DFT results

crystal; symmetry; case; theory; calculated energy gap [eV]; lab value
MnP-type GePt; Pnma; +1.5% biaxial strain in the (001) plane; HSE12s; 0.00; unstrained GePt (Pnma): band gap = 0 eV (a metal, no gap)